Computed values

According to HSE06, orthorhombic TlPbPS₄ (Pnma) has a computed least direct gap of 2.76 eV.
At the HSE06 level, rhombohedral cadmium gallium oxide Cd₂Ga₂O₅ (R3m) shows a computed least direct gap of 1.42 eV.
At the r2SCAN level, tetragonal sodium indium selenide NaInSe₂ (I-42d) shows a computed least direct gap of 1.96 eV.
At the r2SCANh level, monoclinic tin niobate (C2/c) shows a computed least direct gap of 2.65 eV, a density of 5.72 g/cm³ and an energy above competing phases of -23 meV/atom.
According to r2SCAN+rVV10, cubic gallium antimonide has a computed least direct gap of 0.52 eV. Experiment gives it a band gap of 0.72 eV (cubic, 300 K).
At the HSE06 level, MgMnTe2 (P-4m2) shows a computed least direct gap of 3.25 eV and a computed band gap with spin-orbit coupling of 3.07 eV.
According to HSE06, RbMg(CO3)F (P-62m) has a computed least direct gap of 6.80 eV.
According to HSE06, wurtzite ZnO (P63mc) has a computed least direct gap of 2.51 eV, a density of 5.66 g/cm³ and an energy above competing phases of -961 meV/atom. In the lab, ZnO (P63mc) shows a band gap of 3.24 eV (powder, diffuse reflectance) and a density of 5.7 g/cm³ (wurtzite, 300 K).
According to HSE06, trigonal calcium cadmium antimonide CaCd₂Sb₂ (P-3m1) has a computed least direct gap of 0.83 eV.
According to HSE06, tetragonal cadmium beryllium telluride CdBeTe₂ (I-42d) has a computed least direct gap of 2.66 eV.
According to HSE06, tetragonal Hg₂SiSe₄ (I-42m) has a computed least direct gap of 1.66 eV, a computed band gap with spin-orbit coupling of 1.52 eV, a density of 6.26 g/cm³ and an energy above competing phases of 7 meV/atom.
According to HSE06, ScNb3O9 (P21/m) has a computed least direct gap of 4.93 eV, a density of 4.58 g/cm³ and an energy above competing phases of 103 meV/atom.
According to HSE06, cubic rubidium silver scandium fluoride Rb₂AgScF₆ (Fm-3m) has a computed least direct gap of 5.48 eV.
According to HSE06, tetragonal Mg₂Cd₃TeS₄ (I-4m2) has a computed least direct gap of 1.87 eV.
According to r2SCAN, Sr6YGa(BO3)6 (R-3) has a computed least direct gap of 5.50 eV.
According to r2SCAN0, rhombohedral barium lanthanum oxide Ba₃La₄O₉ (R3) has a computed least direct gap of 5.30 eV, a density of 5.89 g/cm³ and an energy above competing phases of 57 meV/atom.
At the r2SCAN+U level, triclinic iron gallium oxide Fe₉Ga₇O₂₄ (P1) shows a computed least direct gap of 2.36 eV.
At the HSE06 level, As2Se3 (C2/m) shows a computed least direct gap of 1.14 eV and a computed band gap with spin-orbit coupling of 1.03 eV. Experiment gives As2Se3 (amorphous) an optical gap of 1.76 eV (Tauc plot). Experiment gives As2Se3 (phase not stated) a smallest direct gap of 2.2 eV (single crystal, optical absorption and photoconduction).
At the B3LYP level, SiS (Cmcm) shows a computed least direct gap of 1.58 eV, a density of 1.31 g/cm³ and an energy above competing phases of 83 meV/atom. Measurements on SiS (phase not stated) find a density of 1.853 g/cm³ (288 K).
At the HSE06 level, cubic CsSbO₃ (Fd-3m) shows a computed least direct gap of 1.94 eV.
According to HSE06, orthorhombic potassium zinc oxide K₂Zn₆O₇ (Pnnm) has a computed least direct gap of 2.54 eV.
According to HSE06, cubic Al₄SbP₃ (P-43m) has a computed least direct gap of 1.22 eV, a computed band gap with spin-orbit coupling of 1.11 eV, a density of 2.97 g/cm³ and an energy above competing phases of 65 meV/atom.
At the HSE06 level, Na2H4TeO6 (C2/c) shows a computed least direct gap of 4.93 eV and a computed band gap with spin-orbit coupling of 4.93 eV.
At the HSEsol level, AlGeO3 (P-31m) shows a computed least direct gap of 5.18 eV, a density of 4.29 g/cm³ and an energy above competing phases of 20 meV/atom.
At the HSE06 level, tetragonal zinc gallium aluminum telluride ZnGaAlTe₄ (I-4) shows a computed least direct gap of 2.00 eV and a computed band gap with spin-orbit coupling of 1.57 eV.
According to HSE06, cubic thulium manganese oxide Tm₂Mn₂O₇ (Fd-3m) (remark: 4f levels left out) has a computed least direct gap of 2.81 eV.
According to HSE06, monoclinic Sb₂AsS₂ (C2/m) has a computed least direct gap of 0.84 eV.
At the HSE06 level, CaCd3Se4 (I-42m) shows a computed least direct gap of 2.20 eV.
At the HSE06 level, hexagonal barium tin oxide BaSn₃O₄ (P-62c) shows a computed least direct gap of 2.56 eV.
At the HSE06 level, Mg3ZnTe4 (I-42m) shows a computed least direct gap of 3.00 eV.
At the HSE06 level, trigonal calcium niobium oxide Ca₃Nb₆O₁₁ (P-3m1) shows a computed least direct gap of 1.80 eV.
At the HSE06 level, orthorhombic cesium copper zirconium selenide CsCuZrSe₃ (Cmcm) shows a computed least direct gap of 1.03 eV.